Simulation summary

* CuMnVSe4 (I222): r²SCAN+rVV10 volume per atom 24.4 Å^3/atom
* Sr3ZrSe5 (Fmmm): r²SCAN volumetric mass density 4.34 g/cc, energy relative to competing phases 36 meV per atom, atomization energy per atom 4.71 eV/atom
* Y3BiO6 (Pm): r²SCAN+rVV10 E_form -3.22 eV/atom
* NiGa2Sb3 (P3m1): r²SCAN+rVV10 net spin moment 0.00 μB per atom
* Mn2Si4O11 (P-1): r²SCAN+U+rVV10 K0 67 GPa
* CuB2O4 (P4_2/mnm): r²SCAN+U volume per atom 8.2 Å^3/atom; vs measured: CuB2O4 (I-42d): volume 8.82 Å³/atom (diffraction)
* Zn3V2N5 (Cmc21): r²SCAN E_form -0.62 eV/atom
* CaScTe2 (P6_3/mmc): r²SCAN+rVV10 volumetric mass density 4.97 g/cc, energy relative to competing phases 130 meV per atom, atomization energy per atom 4.37 eV/atom, N(EF) 0.32 per eV per atom